Calculated properties

compound & symmetry & system & experimental value & method & remark & result \\
\hline
ordered GeS$_{0.5}$Se$_{1.5}$ & Cm & arsenic dopant on a selenium site (site 3 of 3), x_As = 5.56% & - & HSE06+D3(BJ) & - & calculated widest gap near the Fermi level 1.664 eV; calculated gap between filled and empty levels 1.664 eV; net spin moment of the cell 1 μB; largest spin moment on one atom 0.404 μB \\
W$_{2}$Tl$_{2}$BaO$_{8}$ & R-3m & - & - & DFT (LDA) & doubtful: it includes the strain energy of another functional's geometry & formation energy -2.35 eV/atom \\
NbCu$_{3}$S$_{3}$Se & R3m & neutral niobium vacancy defect, calculated in a cell of 32 atoms & - & DFT-PBEsol & - & net spin moment of the cell 1 μB; largest spin moment on one atom 0.110 μB \\
Ti4C3Bi & P63/mmc & N substituting for C (site 1 of 2), 4.17% N & - & DFT-r2SCAN & - & density of states within about 0.4 eV of the Fermi level 0.483 states/eV per atom \\
AuInAs$_{2}$ & C2/m & (010) face, 5.5 Å thick layer & - & DFT-HSE06 & doubtful: it includes the strain energy of another functional's geometry & surface energy 0.75 J/m2 \\
ordered Cs$_{0.5}$K$_{0.5}$CdSb & P-3m1 & neutral antimony vacancy defect, calculated in a cell of 24 atoms & - & DFT-r2SCAN & - & mean outward shift of the defect site's first shell of neighbours -0.134 Å; largest shift of a host atom 0.134 Å \\
Cu$_{2}$Pt$_{7}$Ca$_{3}$ & C2/m & neutral copper-on-calcium antisite defect (16-fold site), calculated in a cell of 36 atoms & - & DFT-PBEsol & - & density of states within about 0.4 eV of the Fermi level 0.550 states/eV per atom \\
Ni$_{3}$Sb & Pm-3n & - & - & DFT-HSE06 & doubtful: the average over energy may be far from the value at the Fermi level itself, and can even change the other way & density of states within about 0.4 eV of the Fermi level 0.587 states/eV per atom \\
GaZn$_{2}$Ru$_{4}$Ge & P4/mmm & neutral gallium vacancy defect, calculated in a cell of 32 atoms & - & DFT-r2SCAN & - & density of states within about 0.4 eV of the Fermi level 1.068 states/eV per atom \\
Ba6PtSb2 & P31m & As substituting for Sb, 1 in 6 & - & DFT (LDA) & - & density of states within about 0.4 eV of the Fermi level 0.833 states/eV per atom \\
GeBi$_{2}$S$_{2}$Te$_{2}$ & R3m & - & - & r²SCAN+rVV10 & - & volume 28.2 Å³/atom \\
ordered W$_{0.5}$Mo$_{0.5}$S$_{1.5}$Se$_{0.5}$ & P2/m & sheet, number of layers: 1 & - & rVV10 & doubtful & electron affinity 4.02 eV \\
Zn$_{2}$MgS$_{2}$Te & Imm2 & (010) face, 10.2 Å thick layer & - & HSE12 & doubtful: it includes the strain energy of another functional's geometry & surface energy 0.41 J/m2 \\
NiMoP & Pnma & (001) face, 10.4 Å thick layer & - & vdW-DF2 & doubtful: it includes the strain energy of another functional's geometry & surface energy 1.25 J/m2 \\
In$_{2}$Te & - & (100) film, approximately 9 Å thick, with Tl on the outermost In sites & - & DFT-PBEsol & - & mean distance to the nearest neighbour 3.001 Å; height between the outermost atoms 7.989 Å; distance from a replaced site to the nearest atom of the rest of the film 3.069 Å \\
PtTaSe$_{5}$ & Cmcm & sheet, number of layers: 1 & - & DFT-r2SCAN & doubtful & density of states within about 0.2 eV of the Fermi level 0.224 states/eV per atom \\
wolframite-type MoMgO$_{4}$ & - & titanium dopant on a molybdenum site, 1/4 substitution & undoped MoMgO4 (C2/m): band gap 4.97 eV (single crystal, optical absorption edge) & DFT-HSE06 & doubtful & calculated widest gap near the Fermi level 2.108 eV \\
Al$_{3}$Mn$_{4}$ & I4/mmm & (101) face, 8.4 Å thick layer & - & PET-OMat-S (machine-learned potential) & - & surface energy 2.34 J/m2 \\
Ga$_{2}$Mg$_{2}$S$_{5}$ & C2/m & - & - & rev-vdW-DF2 & - & volume 20.1 Å³/atom \\
MgSc6Ir5 & C2/m & Pt substituting for Ir (site 1 of 3), 1 in 10 & - & HSE03 & - & density of states within about 0.4 eV of the Fermi level 0.267 states/eV per atom \\
KNaMoO2F4 & P4/nmm & (100) surface, 9.0 Å film & - & DFT-HSE06 & - & electron affinity 4.74 eV \\
Sr2AlBiO6 & P21/c & - & - & DFT-r2SCAN & - & lattice constant a 5.637 Å; lattice constant b 5.609 Å; lattice constant c 9.719 Å \\
Zn$_{4}$CsP$_{2}$As & P4/mmm & neutral arsenic vacancy defect, relative to the pure elements, supercell of 32 atoms & - & PET-OMat-S (machine-learned potential) & - & formation energy 1.64 eV \\
In3Ga3Al2Sb8 & Cm & neutral Sb vacancy (next to 4 Ga), 48-atom cell, from the pure elements & - & r²SCAN+D4+SOC & doubtful: it includes the strain energy of another functional's geometry & formation energy 3.35 eV \\
HfCrAlC & P-6m2 & neutral Al interstitial, 32-atom cell & - & PBEsol+DMFT & - & largest lasting moment of a d shell in the paramagnet 1.013 μB; largest instantaneous moment of a d shell 2.203 μB \\
Y$_{2}$CI$_{2}$ & - & scandium dopant on an yttrium site in a sheet, 1/14 substitution & - & DFT-HSE06 & - & ionization potential 5.61 eV \\
W$_{2}$Nb$_{2}$O$_{11}$ & R-3m & sheet, number of layers: 1 & - & DFT (LDA) & doubtful: it includes the strain energy of another functional's geometry & formation energy -2.49 eV/atom \\
ordered Cd$_{0.4}$Zn$_{0.6}$Se & R3m & (11-20) face, 8.2 Å thick layer & - & SOGGA & doubtful: it includes the strain energy of another functional's geometry & surface energy 0.33 J/m2 \\
AlAu$_{4}$Pd & Amm2 & platinum dopant on a palladium site, 1/6 substitution & - & DFT-HSE06 & - & density of states within about 0.4 eV of the Fermi level 0.278 states/eV per atom \\
Nb$_{2}$Ti$_{2}$ZrN$_{5}$ & I4mm & carbon dopant on a nitrogen site (next to 5 Ti and 1 Zr), 1/25 substitution & - & DFT-r2SCAN & - & density of states within about 0.4 eV of the Fermi level 0.378 states/eV per atom \\
Hf4NbS10 & C2/m & Cl substituting for S (site 3 of 5), 1 in 30 & - & r²SCAN+D3(BJ) & doubtful: the cells may differ in a second way, such as a distortion that only some of them made, so their differences needn't come from the stated change & substitution energy -0.45 eV \\
ordered W$_{0.5}$Mo$_{0.5}$S$_{0.25}$Te$_{1.75}$ & P3m1 & - & - & DFT-PBEsol & - & calculated gap between filled and empty levels 0.069 eV \\